Calculated properties

When Ti2SSe3 [Pm] is calculated with r²SCAN+D3(BJ), the theoretical density is 4.766 g/cc, the average nearest-neighbor distance is 2.477 Å, the a is 5.995 Å, the unit-cell parameter b is 3.498 Å, the c lattice constant is 6.058 Å and the ∠(a, c) of the conventional cell is 90.08 °.
When VMo [P4/nmm] (2/2 superlattice) is calculated with r²SCAN, the theoretical density is 8.503 g/cc, the average nearest-neighbor distance is 2.637 Å, the a is 3.063 Å, the c lattice constant is 6.115 Å, the average bond length from Mo to its 8 closest atoms is 2.666 Å and the average bond length from V to its 8 closest atoms is 2.637 Å.
We ran r²SCAN on Pt₄SiGe₃ [Pmm2] and found that its theoretical density is 10.68 g/cc, its average nearest-neighbor distance is 2.444 Å, its a is 2.813 Å, its unit-cell parameter b is 4.000 Å, its c lattice constant is 14.18 Å and its mean Pt-site bond distance (CN = 4) is 2.536 Å.
We ran r²SCAN+D3(BJ) on Sn₄SSe₇ [P3m1] and found that its theoretical density is 5.669 g/cc, its average nearest-neighbor distance is 2.690 Å, its a is 3.804 Å, its c lattice constant is 24.77 Å and its mean Sn-site bond distance (CN = 6) is 2.694 Å.
We ran GGA-PBEsol on Pd₃Sn [Pmmn] and found that its theoretical density is 11.60 g/cc, its average nearest-neighbor distance is 2.773 Å, its a is 4.591 Å, its unit-cell parameter b is 5.711 Å, its c lattice constant is 4.782 Å and its mean Pd-site bond distance (CN = 12) is 2.811 Å.
We ran r²SCAN on Bi₂TeO₆ [Ccce] and found that its theoretical density is 8.208 g/cc, its average nearest-neighbor distance is 2.049 Å, its a is 5.657 Å, its unit-cell parameter b is 16.18 Å, its c lattice constant is 5.673 Å and its mean Te-site bond distance (CN = 4) is 1.837 Å.
When CaY₄ [I4/m] is calculated with r²SCAN, the theoretical density is 3.795 g/cc, the average nearest-neighbor distance is 3.520 Å, the a is 8.122 Å, the c lattice constant is 5.249 Å and the mean Ca-site bond distance (CN = 12) is 3.682 Å.
We ran r²SCAN on Zn₄Pd₂GaAl [P-6m2] and found that its theoretical density is 7.716 g/cc, its average nearest-neighbor distance is 2.520 Å, its a is 4.229 Å, its c lattice constant is 7.935 Å and its mean Zn-site bond distance (CN = 11) is 2.758 Å.
When LuPd2Ga2 [I4/mmm] is calculated with r²SCAN, the theoretical density is 9.903 g/cc, the average nearest-neighbor distance is 2.600 Å, the a is 4.096 Å, the c lattice constant is 10.54 Å and the mean Ga-site bond distance (CN = 5) is 2.479 Å.
We ran r²SCAN on In₅PAs₄ [R3m] and found that its theoretical density is 5.379 g/cc, its average nearest-neighbor distance is 2.617 Å, its a is 4.291 Å, its c lattice constant is 52.55 Å and its mean In-site bond distance (CN = 4) is 2.628 Å.
We ran r²SCAN on LaTiPd₂ [P4/mmm] and found that its theoretical density is 8.487 g/cc, its average nearest-neighbor distance is 2.822 Å, its a is 3.227 Å, its c lattice constant is 7.508 Å and its mean Ti-site bond distance (CN = 8) is 2.687 Å.
We ran r²SCAN on Ga2Se5 [I4/m] and found that its theoretical density is 5.013 g/cc, its average nearest-neighbor distance is 2.468 Å, its a is 7.406 Å, its c lattice constant is 6.454 Å and its avg. 1NN shell distance (Se site) is 2.513 Å.
When VZr₃Ti₂N₆ [P-3m1] is calculated with r²SCAN, the theoretical density is 6.557 g/cc, the average nearest-neighbor distance is 2.174 Å, the a is 3.125 Å, the c lattice constant is 15.10 Å and the mean V-site bond distance (CN = 6) is 2.134 Å.
When KLiTlSb [R3m] is calculated with r²SCAN, the theoretical density is 4.764 g/cc, the average nearest-neighbor distance is 3.084 Å, the a is 4.736 Å, the c lattice constant is 20.03 Å and the mean K-site bond distance (CN = 11) is 3.786 Å.
We ran HSE on magnesium peroxide [Cmcm] and found that its theoretical density is 3.051 g/cc, its average nearest-neighbor distance is 1.693 Å, its a is 4.071 Å, its unit-cell parameter b is 7.256 Å, its c lattice constant is 4.150 Å and its mean Mg-site bond distance (CN = 8) is 2.157 Å. Experimentally, MgO2 (Pa-3) has a density of 3.3 g/cm³.
When BaCaAuAg [F-43m] is calculated with r²SCAN, the theoretical density is 6.965 g/cc, the average nearest-neighbor distance is 3.342 Å, the a is 7.719 Å and the mean Ba-site bond distance (CN = 8) is 3.342 Å.
When Mn₂CoGe [F-43m] (-3% (001) biaxial strain) is calculated with r²SCAN (remark: doubtful: two programs disagree under PBEsol), the theoretical density is 7.635 g/cc, the average nearest-neighbor distance is 2.578 Å, the distance from manganese to the closest atom in its first coordination shell is 2.578 Å, the maximum distance from Mn to its first-shell neighbors is 2.578 Å and the lattice strain perpendicular to the (001) planes is 5.931 %.
We ran r²SCAN on CaO [Cmcm] and found that its theoretical density is 3.123 g/cc, its average nearest-neighbor distance is 2.296 Å, its a is 3.539 Å, its unit-cell parameter b is 14.18 Å, its c lattice constant is 4.755 Å and its minimum nearest-neighbour distance for Ca is 2.266 Å. Measurements on CaO (lime, cubic, Fm-3m) find a density of 3.3 g/cm³.
When Pd₉InSn₂ [P-3m1] is calculated with r²SCAN, the theoretical density is 11.33 g/cc, the average nearest-neighbor distance is 2.820 Å, the a is 5.654 Å, the c lattice constant is 6.936 Å, the average bond length from Sn to its 12 closest atoms is 2.827 Å and the average bond length from In to its 12 closest atoms is 2.832 Å.
When Pt₃SiGe₄ [R3m] is calculated with r²SCAN, the theoretical density is 9.640 g/cc, the average nearest-neighbor distance is 2.465 Å, the a is 4.107 Å, the c lattice constant is 31.97 Å and the mean Pt-site bond distance (CN = 4) is 2.520 Å.
We ran r²SCAN on Sc₂MoAl₅ [I4mm] and found that its theoretical density is 3.911 g/cc, its average nearest-neighbor distance is 2.692 Å, its a is 6.261 Å, its c lattice constant is 6.949 Å and its avg. 1NN shell distance (Al site) is 2.839 Å.
When LiFe₂SiP [I4mm] is calculated with r²SCAN, the theoretical density is 4.550 g/cc, the average nearest-neighbor distance is 2.318 Å, the a is 3.760 Å, the c lattice constant is 9.176 Å and the mean Li-site bond distance (CN = 18) is 2.988 Å.
We ran r²SCAN on Ir₂Mg₃ [P-3m1] and found that its theoretical density is 8.448 g/cc, its average nearest-neighbor distance is 2.594 Å, its a is 4.441 Å, its c lattice constant is 5.263 Å and its avg. 1NN shell distance (Mg site) is 2.872 Å.
We ran r²SCAN on Na₅HBr₃F [Cm] and found that its theoretical density is 2.894 g/cc, its average nearest-neighbor distance is 2.534 Å, its a is 13.07 Å, its unit-cell parameter b is 3.853 Å, its c lattice constant is 9.653 Å and its ∠(a, c) of the conventional cell is 117.8 °.
When Hf3TaNb2Au2 [I4mm] is calculated with r²SCAN, the theoretical density is 14.15 g/cc, the average nearest-neighbor distance is 2.877 Å, the a is 4.822 Å, the c lattice constant is 13.09 Å, the average bond length from Ta to its 14 closest atoms is 3.094 Å and the average bond length from Hf to its 14 closest atoms is 3.112 Å.
We ran r²SCAN on V₆CN₅ [P-3m1] and found that its theoretical density is 6.188 g/cc, its average nearest-neighbor distance is 2.041 Å, its a is 2.903 Å, its c lattice constant is 14.26 Å and its mean V-site bond distance (CN = 6) is 2.055 Å.
When SrCaGaSbO₆ [I-4] is calculated with r²SCAN, the theoretical density is 5.821 g/cc, the average nearest-neighbor distance is 2.080 Å, the a is 5.459 Å, the c lattice constant is 7.949 Å, the average bond length from Sr to its 12 closest atoms is 2.771 Å and the average bond length from Ca to its 12 closest atoms is 2.763 Å.
We ran r²SCAN on Sr₂As₂O₂Te₃ [C2/m] and found that its theoretical density is 5.304 g/cc, its average nearest-neighbor distance is 2.322 Å, its a is 13.94 Å, its unit-cell parameter b is 4.118 Å, its c lattice constant is 9.622 Å and its ∠(a, c) of the conventional cell is 123.0 °.
We ran r²SCAN on Ca₄IrRh₃Ag₂ [Cm] and found that its theoretical density is 6.898 g/cc, its average nearest-neighbor distance is 2.708 Å, its a is 6.990 Å, its unit-cell parameter b is 8.706 Å, its c lattice constant is 6.986 Å and its ∠(a, c) of the conventional cell is 96.70 °.
When Mo₃PdSe₈ [R-3] is calculated with GGA-PBEsol, the theoretical density is 7.388 g/cc, the average nearest-neighbor distance is 2.520 Å, the a is 8.692 Å, the c lattice constant is 10.57 Å, the average bond length from Pd to its 6 closest atoms is 2.592 Å and the average bond length from Mo to its 6 closest atoms is 2.523 Å.
We ran r²SCAN on Mo₅W [Cmmm] and found that its theoretical density is 11.71 g/cc, its average nearest-neighbor distance is 2.730 Å, its a is 4.461 Å, its unit-cell parameter b is 13.38 Å, its c lattice constant is 3.153 Å and its average bond length from Mo to its 8 closest atoms is 2.731 Å.
When CdBiS₂Br [C2/m] is calculated with r²SCAN, the theoretical density is 6.080 g/cc, the average nearest-neighbor distance is 2.648 Å, the a is 13.07 Å, the unit-cell parameter b is 4.030 Å, the c lattice constant is 9.654 Å and the ∠(a, c) of the conventional cell is 91.58 °. As measured, it has a = 12.977 Å (293.15 K, X-ray diffraction, on the paper's own axes).